{"formula": "orthorhombic tantalum oxide Ta2O5", "sg": "Pmmn, no. 59", "xc": "HSE06@PBE", "theoretical smallest direct gap [eV]": 4.695, "measured": "Ta2O5 (Amm2): band gap 4.0 eV (powder, diffuse reflectance)"}
{"formula": "monoclinic indium gallium aluminum oxide InGa2AlO6", "sg": "Cm, no. 8", "case": "-1.5% biaxial strain in the (010) plane", "xc": "DFT-PBEsol", "theoretical smallest direct gap [eV]": 2.054}
{"formula": "tetragonal Ag3BrCl2", "sg": "I4/mmm, no. 139", "xc": "PBE0@PBE", "theoretical smallest direct gap [eV]": 4.806}
{"formula": "Tl2SeBr6", "sg": "Fm-3m", "case": "on the lattice of K2SeBr6", "xc": "HSE06@PBE", "theoretical smallest direct gap [eV]": 2.675}
{"formula": "tetragonal sodium silver chloride NaAgCl2", "sg": "P4/mmm, no. 123", "case": "+2.4% biaxial strain in the (110) plane, other dimensions held", "xc": "GW (G0W0@PBE)", "theoretical smallest direct gap [eV]": 5.200}
{"formula": "monoclinic C5GeSi2", "sg": "Cm, no. 8", "case": "-2% uniaxial strain along [100]", "xc": "DFT (r2SCAN)", "theoretical smallest direct gap [eV]": 2.120}
{"formula": "rhombohedral cesium sodium chloride CsNaCl2", "sg": "R-3m, no. 166", "case": "+1.5% biaxial strain in the (0001) plane", "xc": "GLLB-SC", "theoretical smallest direct gap [eV]": 8.945}
{"formula": "orthorhombic indium iodide InI", "sg": "Cmcm, no. 63", "xc": "r2SCAN+D3(BJ)", "theoretical smallest direct gap [eV]": 1.616}
{"formula": "orthorhombic potassium niobium oxide KNbO3", "sg": "Amm2, no. 38", "case": "started as Pm", "xc": "DFT-PBEsol", "theoretical smallest direct gap [eV]": 2.783}
{"formula": "cubic zinc tantalum oxide Zn2Ta2O7", "sg": "Fd-3m, no. 227", "xc": "DFT-PBE", "theoretical smallest direct gap [eV]": 1.893}
{"formula": "cubic cesium rubidium oxide CsRbO", "sg": "F-43m, no. 216", "xc": "DFT-PBEsol", "theoretical smallest direct gap [eV]": 2.237}
{"formula": "CGe", "case": "nanosheet", "xc": "HSEsol", "theoretical smallest direct gap [eV]": 2.846}
{"formula": "BrH phase III", "xc": "GW (G0W0@PBE)", "theoretical smallest direct gap [eV]": 7.166}
{"formula": "cubic CsGeI3", "sg": "Pm-3m", "xc": "HSE06@PBE", "theoretical smallest direct gap [eV]": 0.918, "measured": "CsGeI3 (R3m): band gap 1.63 eV"}
{"formula": "tetragonal GeSi2Sn", "sg": "P-4m2, no. 115", "case": "-0.5% biaxial strain in the (110) plane", "xc": "WC", "remark": "doubtful: the gap is so narrow that the bands may be crossed or inverted", "theoretical smallest direct gap [eV]": 0.124}
{"formula": "TlAg3Se2", "sg": "C2/m", "case": "-1.6% biaxial strain in the (001) plane", "xc": "DFT-PBE", "theoretical smallest direct gap [eV]": 0.485}
{"formula": "triclinic hafnium zirconium oxide HfZr3O8", "sg": "P1, no. 1", "case": "-3% biaxial strain in the (001) plane", "xc": "DFT-PBE", "theoretical smallest direct gap [eV]": 4.016}
{"formula": "tetragonal barium zirconium lead oxide Ba2ZrPbO6", "sg": "P4/mmm, no. 123", "xc": "HSE06@PBE", "theoretical smallest direct gap [eV]": 3.059}
{"formula": "rutile F2Ni", "sg": "P42/mnm, no. 136", "xc": "DFT-PBE", "remark": "doubtful: it relaxed to a cell whose proportions differ from the given one's by over 8%", "theoretical smallest direct gap [eV]": 1.342, "measured": "band gap 9.0 eV"}
{"formula": "trigonal scandium indium nitride Sc2InN3", "sg": "P-3m1, no. 164", "case": "+2% uniaxial strain along [0001]", "xc": "hybrid DFT (HSE06)", "theoretical smallest direct gap [eV]": 3.231}
{"formula": "orthorhombic O2Si", "sg": "Ima2, no. 46", "xc": "HSEsol", "theoretical smallest direct gap [eV]": 7.719, "measured": "O2Si (P42/mnm): optical gap 8.75 eV (single crystal, 290 K, optical absorption threshold)"}
{"formula": "trigonal Mo4S6SeTe", "sg": "P3m1, no. 156", "xc": "rev-vdW-DF2", "theoretical smallest direct gap [eV]": 0.958}
{"formula": "SnCdO2", "sg": "P4mm", "case": "at 4 GPa", "xc": "HSE06@PBE", "theoretical smallest direct gap [eV]": 1.520}
{"formula": "tetragonal gallium aluminum arsenide Ga7AlAs8", "sg": "P-4m2, no. 115", "xc": "rSCAN", "theoretical smallest direct gap [eV]": 1.095}